Computed values

Formula & Symmetry & System & Functional & Remark & Result & lab value \\
\hline
Zn$_3$Th$_2$Sb$_3$N$_2$ & Imm2, orthorhombic & - & r2SCAN & - & volume 22.7 Å³ per atom & - \\
LaOs2RhB2 & Cmmm & (010) surface & r2SCAN & - & specific surface energy 1.93 J m-2 & - \\
LuLi$_3$Br$_6$ & C2, monoclinic & - & r2SCAN with spin-orbit coupling, ΔSCF scaled to measurement & - & Bi³⁺ ¹S_0 → ³P_1 absorption energy 3.30 eV & - \\
BiNaK$_2$Br$_6$ & P2$_1$/c, monoclinic & - & r2SCAN & - & magnetization M 0.00 μB/atom & - \\
NiPrGe$_2$ & Cmcm, orthorhombic & - & r2SCAN & 4f moments left out & magnetization M 0.00 μB/atom & saturation moment per atom = 0.6375 μB (along b, 5 K, SQUID magnetometry at 5 T along the easy b axis) \\
AgPdSrBa & F-43m, cubic & - & r2SCAN+rVV10 & - & formation energy per atom -0.35 eV per atom & - \\
Ru2GaGe & P21 & - & r2SCAN & - & theoretical density 10.15 g/cm3; energy above the convex hull of competing phases 23 meV per atom; atomisation energy per atom 5.10 eV per atom; total DOS at the Fermi energy 0.67 per eV per atom & - \\
RhCaF$_5$ & C2/c, monoclinic & - & PET-OMat, on slabs that it relaxed and DFT didn't & - & average surface energy of the equilibrium crystal shape from slabs relaxed only with a machine-learning potential 0.48 J m-2; A$_{hkl}$/A$_{total}$ of the dominant {hkl} form in the Wulff construction (MLIP-only slab relaxation) 67 %; flatness of the Wulff polyhedron from surface slabs optimised solely by an ML potential 1.63; equilibrium crystal shape (ECS) elongation from MLIP-only slab relaxations 1.03; equilibrium morphology sphericity from slabs optimized solely with a machine learning force field 0.81 & - \\
γ-CuI & F-43m, cubic & - & PBE0 & - & volume 28.2 Å³ per atom & volume = 29.08 Å³/atom (diffraction) \\
PtB & P6$_3$/mmc, hexagonal & - & r2SCAN+rVV10 & - & formation energy per atom 0.07 eV per atom & - \\
Tm(SeO3)Cl & Pnma & - & HSE06 & 4f levels left out & calculated smallest direct gap 6.09 eV & - \\
CuYCl$_4$ & I4$_1$/a, tetragonal & - & r2SCAN & - & theoretical density 3.70 g/cm3; energy above the convex hull of competing phases 33 meV per atom; atomisation energy per atom 4.11 eV per atom & - \\
AlO$_2$H & Cmc2$_1$, orthorhombic & - & DD-r2SCANH & - & excess of the smallest direct bandgap over the fundamental bandgap at the DD-r2SCANH level 0.00 eV & - \\
GaSe with 10^17.5 cadmium dopant atoms per cubic centimetre, synthesized at 700 °C with the anion share set to 1 & - & - & VASP (PBEsol) & - & log10 of the p-type carrier density in 1/cm³ 17.39; common logarithm of the compensating charge per cubic centimetre 15.63; log₁₀ solid solubility (cm⁻³) 17.76; chemical-potential supersaturation -0.0558 eV & - \\
Al$_4$Cu$_2$Te$_7$ & C2, monoclinic & H$_{i}$ center & r2SCAN & - & binding energy of a single interstitial H atom -1.18 eV; change in cell volume induced by one extra hydrogen atom -7.5 Å3; Δμ$_{tot}$ of the cell upon incorporation of a single H atom 0.00 μ_B & - \\
GaAs, doped with 10^17.2 cm⁻³ Zn, grown at 550 °C with anion share 0.3 & - & - & VASP (PBEsol with hybrid band edges) & - & log10 of the p-type carrier density in 1/cm³ 17.17; acceptor depth 0.0223 eV; chemical-potential supersaturation -0.568 eV & - \\
AcNaSiSe$_4$ & Ama2, orthorhombic & H$_{i}$ center & r2SCAN, against HSE06's band edges & - & donor energy level below the bottom of the conduction band 1.34 eV; acceptor level position above E$_v$ 1.65 eV; deepest defect energy level (above the VBM or below the CBM, whichever is closer) 1.34 eV; defect formation energy of the +1 hydrogen interstitial at the valence band edge with respect to gaseous H$_2$ 0.31 eV & - \\
Cs$_2$S (111) & Fm-3m, cubic & - & r2SCAN+rVV10 & - & specific surface energy 0.21 J m-2 & - \\
TlSbO$_2$ & C2/m, monoclinic & - & r2SCAN+rVV10 & - & energy above the convex hull of competing phases 8 meV per atom & - \\
Ru$_2$TbP$_2$ & I4/mmm, tetragonal & - & PBE & - & theoretical density 8.89 g/cm3; energy above the convex hull of competing phases -42 meV per atom; total DOS at the Fermi energy 0.40 per eV per atom & - \\
VO$_5$P & P4/nmm, tetragonal & - & r2SCAN & - & formation energy per atom -2.42 eV per atom & VO5P (phase not stated): formation enthalpy = -1658.5 kJ/mol (298 K) \\
PbHfO3 & Ima2 & - & HSE06 & - & calculated bandgap 3.83 eV & PbHfO3 (perovskite, Pbam): band gap = 3.4 eV (optical measurement) \\
Mo$_3$Ge$_4$Si$_2$ & Pnma, orthorhombic & compare: mixture & LDA against the same mixture & - & ΔE$_{LDA}$ vs. competing-phase mixture -2 meV per atom & - \\
PtTaGe & Pnma, orthorhombic & - & r2SCAN & - & formation energy per atom -0.44 eV per atom & - \\